DFT-PBE predicts that PbPtCl6 [R-3m] has an electron effective mass of 0.73 m₀.
optB88-vdW gives MoSn2S6 [C2/m] (-2% strain applied along the [100] axis) a calculated band-gap energy of 0.00 eV.
Experiment gives unstrained ScAs (Fm-3m) a band gap of 0 eV (metallic, no gap). DFT-HSE06 predicts that scandium arsenide [Fm-3m] (in the ScP lattice) has a calculated band-gap energy of 0.00 eV.
DFT-PBE predicts that ZrHfO4 [P-4m2] (+3.6% strain applied along the [110] axis) (remark: without LO-TO splitting) has a highest Γ-point phonon frequency of 615 cm⁻¹.
DFT-PBEsol predicts that cubic lead zirconate [Pm-3m] has a calculated smallest direct gap of 2.370 eV.
DFT (LDA) gives MnZnSe2 [C2/m] (biaxial ε∥ = -1%, (001) plane) (remark: doubtful: so small a gap may close between the k-points) a calculated band-gap energy of 0.10 eV.
DFT-r2SCAN predicts that WReSe4 [P-6m2] has a magnetization M of 0.17 μB/atom.
DFT (LDA) predicts that Ga5P2As3 [I-4m2] has an electron effective mass of 0.07 m₀.
MACE-MPA-0+D3(BJ) (machine-learned potential) gives WMoSSe3 [P3m1] (-0.8% strain applied along the [11-20] axis) a volume of 19.6 Å³ per atom.
DFT-PBEsol predicts that AuNiSe2 [Amm2] (at 1.5 GPa) has a largest Se–ligand distance in the first coordination shell of 2.534 angstrom and a change in cell volume of -2.135 %.
rigid-ion Morse (force field) predicts that Ba2ZrTiO6 [P4mm] (biaxial ε∥ = -1%, (110) plane) (remark: doubtful) has a volume of 13.6 Å³ per atom.
rev-vdW-DF2 predicts that NbMoTe4 [Cm] has a calculated band-gap energy of 0.00 eV.
DFT-PBE gives ZrTaSi2 [Pmc21] a volume of 16.5 Å³ per atom.
GFN1-xTB (tight binding) gives a free-standing 2D crystal of Nb3WS4Se4 (uniaxially strained in-plane by +1%, normal to a shortest lattice vector) a DOS within ~0.2 eV of EF of 0.848 states/eV per atom, an E_strained − E_unstrained of 0.584 meV/atom and a 2D uniaxial stress σ (positive in tension) of 0.525 N/m.
DFT-r2SCAN gives a free-standing 2D crystal of aluminum chloride (biaxial in-plane strain ε = -1%) (remark: without LO-TO splitting) a highest Γ-point phonon frequency of 502 cm⁻¹.
PBE0 predicts that TiSiC2 [P3m1] (biaxial ε∥ = -2%, (0001) plane) has a calculated band-gap energy of 2.18 eV.
DFT-r2SCAN predicts that Si5C4Ge [Imm2] (-3% uniaxial strain along [010]) (remark: doubtful) has an E_strained − E_unstrained of 11.90 meV/atom.
DFT (LDA) gives MgZnO2 [P-4m2] an ε(0) of 7.0.
DFT-PBEsol gives 2H-zinc sulfide (+2.4% strain applied along the [11-20] axis) a lowest zone-center optical phonon frequency (negative if imaginary) of 67.57 cm⁻¹.
Experimentally, GaN (F-43m) has a C11 of 285 GPa (4.7 K, picosecond acoustics). Experimentally, GaN (F-43m) has a Young's modulus of 293 GPa (film, Berkovich nanoindentation), a C12 of 149 GPa (film, 515 nm, 295 K, surface Brillouin scattering) and a C44 of 157.7 GPa (film, 515 nm, 295 K, surface Brillouin scattering). Experimentally, GaN (P63mc) has a shear modulus of 118 GPa and a Poisson's ratio of 0.18 (single crystal, 298 K). PET-MAD-S 1.6 (machine-learned potential) predicts that zinc-blende gallium nitride has a GH of 110.2 GPa, a Young's modulus (Voigt–Reuss–Hill average) of 276.9 GPa, a second-order elastic constant C11 of 273.6 GPa, a second-order elastic constant C12 of 147.1 GPa, a second-order elastic constant C44 of 159.9 GPa and a νH of 0.256.
DFT-PBEsol predicts that CdPbAs2 [Aem2] has a ΔEf of 0.09 eV/atom.
DFT-PBEsol predicts that Sn2GeSiO8 [I-4] (+0.8% biaxial strain in the (110) plane) has a lattice parameter a of 4.758 angstrom, a length of lattice vector c of 10.78 angstrom, a calculated density of 6.343 g/cm^3, a mean nearest-neighbour (NN) spacing of 1.786 angstrom, a shortest bond length from Sn to its first coordination sphere of 2.058 angstrom and a largest Sn–ligand distance in the first coordination shell of 2.284 angstrom.
PET-MAD-S 1.6 (machine-learned potential) predicts that KAgSiF6 [F-43m] has a ΔEf of -2.91 eV/atom.
DFT-PBEsol gives Sc3InAl2N6 [C2] (-2% strain applied along the [001] axis) a calculated band-gap energy of 1.10 eV.